ScWF6 (Fm-3m) | DFT-PBEsol (remark: without LO-TO splitting) | maximum zone-center phonon frequency (no LO-TO splitting) 598 cm^-1
Cu3Se4Tl2 (Fmmm) | DFT-PBEsol | calculated electronic band gap 0.00 eV
CrV (Imma) | DFT (LDA) | enthalpy of formation -0.09 eV per atom
O8SnSr4W (P4/mmm), +4.5% uniaxial strain along [100], other dimensions held | EV93 | density of electronic states g(E) within roughly 0.4 eV on either side of the Fermi level 0.233 states/eV per atom
ordered Mg0.5Zn0.5Se (I-42d) | DFT-PBEsol | elastic constant C33 69.94 GPa | elastic constant C44 29.04 GPa | isotropic Poisson ratio (VRH) 0.339 | longitudinal wave velocity of the polycrystalline aggregate 4.412 km/s | transverse sound velocity v_t of the polycrystalline aggregate 2.176 km/s | θ_D^el 251.3 K
Cd3Mg3S4Se2 (P3m1), -1.5% biaxial strain in the (0001) plane | M08-HX | calculated direct band gap 4.478 eV
RhTi2V3 (R-3m), on the lattice of Hf2V3Rh | SevenNet-0 (machine-learned potential) | incompressibility 113 GPa
CoNi4Pt (Pm) | PET-OMat-S (machine-learned potential) (remark: without LO-TO splitting) | maximum zone-center phonon frequency (no LO-TO splitting) 282 cm^-1
CsSrBiBr6 (P-31c), on the lattice of CsCaBiBr6 | DFT-HSE06 | calculated electronic band gap 4.65 eV
Ni3Pd (Imm2), spins ferromagnetic | DFT (LDA) | net spin moment 0.55 μB per atom; vs measured: Ni0.75Pd0.25 (alloy, Fm-3m): saturation moment per atom 0.59 μB
CaO9Sr2Zr3 (Pm) | r²SCAN+D3(BJ) | m_e* 0.76 m_e
AlNi8 (I4/mmm) | MACE-MPA-0 (machine-learned potential) | elastic constant C44 127.2 GPa | isotropic Poisson ratio (VRH) 0.311 | longitudinal wave velocity of the polycrystalline aggregate 6.026 km/s | transverse sound velocity v_t of the polycrystalline aggregate 3.154 km/s | θ_D^el 471.1 K
CN4Ta3W2 (P3m1) | BEEF-vdW | density of electronic states g(E) within roughly 0.2 eV on either side of the Fermi level 0.244 states/eV per atom
Sr2Lu2O5 (P4/mmm) | v2-sregTM | m_e* 0.38 m_e
La4CoAg2 (C2/m) | DFT-PBEsol | density of electronic states g(E) within roughly 0.2 eV on either side of the Fermi level 0.915 states/eV per atom | G_Hill 12.84 GPa | Young's modulus E in the Hill approximation 34.87 GPa | isotropic Poisson ratio (VRH) 0.358 | longitudinal wave velocity of the polycrystalline aggregate 2.797 km/s | transverse sound velocity v_t of the polycrystalline aggregate 1.317 km/s
NbO5V (P4/nmm) | MS1 | enthalpy of formation -2.61 eV per atom
Cu3Mo3Rh2 (R32) | DFT-r2SCAN | calculated electronic band gap 0.00 eV
C2Fe2Pr (I4/mmm) | PET-OMat-S (machine-learned potential) (remark: without LO-TO splitting) | maximum zone-center phonon frequency (no LO-TO splitting) 589 cm^-1
ordered Sn0.2Ge0.8S0.6Te0.4 (R3m), +1.6% biaxial strain in the (0001) plane | TPSS | hole effective mass m_h* harmonically averaged over directions 0.389 m_e
Cs4Cu2PBi (Amm2) | DFT (LDA) | enthalpy of formation -0.34 eV per atom
Br4Cl2Na2Se (I4/m) | DFT-PBEsol | calculated direct band gap 2.301 eV
LuP5Y4 (I4/m), +2% biaxial strain in the (001) plane | DFT-r2SCAN | reflectivity R(λ = 589 nm) 36.66 % | RI at 589 nm 3.382 | imaginary refractive index (589 nm) 1.469 | RI at 193 nm 1.914 | imaginary refractive index (193 nm) 2.141
C5Sn4Ti (P3m1) | r²SCAN+rVV10 | enthalpy of formation 0.49 eV per atom
C4H8N10O8 (P-1), -3% biaxial strain in the (001) plane | DFT-r2SCAN (remark: doubtful) | m_e* 4.94 m_e